Simulation summary

BaO3Sr2 (P-3m1, #164) was studied in DFT (PBE), where its theoretical band gap Eg equals 2.6 eV.

the ordered CdSe0.5Te0.5(11-20) surface (P3m1, #156) (6.7-Å-thick slab) was studied in PBE0@PBE, where its theoretical band gap Eg equals 3.1 eV.

Al3GeRu4 (Im-3m, #229) was studied in DFT (PBE), where its theoretical band gap Eg equals 0.0 eV.

Within DFT (LDA), a (001) film of W2Mo (about 14 Å thick, with Ta for the outermost W) is found to have a theoretical band gap Eg of 0.0 eV.

The (11-20) surface of delafossite AgAlO2 (R-3m) (4.3 Å film) was studied in HSE06@PBE, where its theoretical band gap Eg equals 2.8 eV. In experiments on bulk AgAlO2 (3-layer polytype, R-3m), the band gap is 3.2 eV (powder, diffuse reflectance).

CoNi3O6 (R3, #146) was studied in hybrid DFT (HSE06), where its theoretical band gap Eg equals 0.0 eV.

Cd3Mg3S3SeTe2 (P31m, #157) was studied in HSE06@PBE, where its theoretical band gap Eg equals 1.8 eV.

Within HSE06@PBE, the (100) surface of Ga6P3Sb2As (C2) (6.1 Å film) is found to have a theoretical band gap Eg of 1.0 eV.

the O2Si(100) surface (P2_1, #4) (4.4-Å-thick slab) was studied in PBE0@PBE, where its theoretical band gap Eg equals 8.0 eV. Measurements on bulk O2Si (quartz, P3121) find a band gap of 9.0 eV (approximate).

SnGeBi4Te8 (Cm) was studied in vdW-DF2, where its theoretical band gap Eg equals 0.3 eV.

Within PBE+D3, the Ag2BiLi4Pb(11-20) surface (R3m, #160) (11.8-Å-thick slab) is found to have a theoretical band gap Eg of 0.0 eV.

A nanosheet of ordered MoSe0.5S0.5Te was studied in PBE0@PBE, where its theoretical band gap Eg equals 2.5 eV.

Within DFT (PBE), the (110) surface of chalcopyrite CuGaSe2 (I-42d) (5.9 Å film) is found to have a theoretical band gap Eg of 0.7 eV. In the lab, bulk CuGaSe2 (chalcopyrite, I-42d) shows a band gap of 1.73 eV (low temperature).

Within PW91, brunogeierite (Fe2GeO4) is found to have a theoretical band gap Eg of 0.0 eV. In the lab, it shows an optical gap of 2.3 eV (spinel, single crystal, approximate, optical absorption edge).

Within DFT (PBEsol), the O4SiW(100) surface (Cmmm, #65) (6.4-Å-thick slab) (remark: doubtful: the gap is so narrow that the bands may be crossed or inverted) is found to have a theoretical band gap Eg of 0.0 eV.

The (010) surface of Li2GaAlO4 (C2/m) (7.1 Å film) was studied in HSE06@PBE, where its theoretical band gap Eg equals 4.4 eV.

the NiS4Zn(010) surface (P2_1/c, #14) (5.7-Å-thick slab) was studied in DFT (LDA), where its theoretical band gap Eg equals 0.0 eV.

Within hybrid DFT (HSE06), a nanosheet of Al2I2P2Zn (Fmm2, #42) (1 ML) (remark: doubtful: the k-points may have missed a band edge, or a crossing of bands) is found to have a theoretical band gap Eg of 2.3 eV.

Within PBE+D3(BJ), the tetragonal CsO2(001) surface (I4/mmm, #139) (17.9-Å-thick slab) is found to have a theoretical band gap Eg of 0.0 eV.

Within BLYP, the Al2N3Sc(10-10) surface (P-3m1, #164) (9.1-Å-thick slab) is found to have a theoretical band gap Eg of 1.3 eV.

ordered Mg0.75Cd0.25O (Pm-3m, #221) was studied in r2SCAN+rVV10, where its theoretical band gap Eg equals 1.8 eV.

the Mg2O3Zn(010) surface (Immm, #71) (4.3-Å-thick slab) was studied in PBE+D4, where its theoretical band gap Eg equals 2.2 eV.

The (11-20) surface of 1H-CaAlSi (P-6m2) (4.2 Å film) was studied in DFT (r2SCAN), where its theoretical band gap Eg equals 0.0 eV. Experimentally, bulk CaAlSi (P-6m2) has a band gap of 0 eV (a metal, no gap).

A nanosheet of ordered W0.5Mo0.5TeS was studied in HSEsol, where its theoretical band gap Eg equals 0.0 eV.

Within HSE06@PBE, the zincblende AlN(110) surface (4.6-Å-thick slab) is found to have a theoretical band gap Eg of 2.8 eV. In the lab, bulk AlN (zinc blende, F-43m) shows a band gap of 5.34 eV (indirect).

Co4HfZrSi2Ge2 (Amm2) was studied in DFT (r2SCAN), where its theoretical band gap Eg equals 0.0 eV.

Within rev-vdW-DF2, a nanosheet of SeTeW (P-3m1, #164) (thickness of 3 layers) is found to have a theoretical band gap Eg of 0.2 eV.

Within PBE+D3(BJ), GeLi2O3 (Cmc2_1, #36) is found to have a theoretical band gap Eg of 3.8 eV. Experiment gives it an optical gap of 6.0 eV.

GeLi4S4 (Cmcm, #63) was studied in HSE06@PBE, where its theoretical band gap Eg equals 3.0 eV. In the lab, GeLi4S4 (orthorhombic, Pnma) shows a band gap of 4.13 eV.

Within HSE06@PBE, the GeSi5(11-20) surface (P3m1, #156) (d_slab = 7.8 Å, hydrogen termination) is found to have a theoretical band gap Eg of 1.9 eV.

Al4AsPSb2 (Pm) was studied in DFT (PBE), where its theoretical band gap Eg equals 0.7 eV.

Within r2SCAN+rVV10, LuOBiS2 (P4/nmm) is found to have a theoretical band gap Eg of 1.0 eV.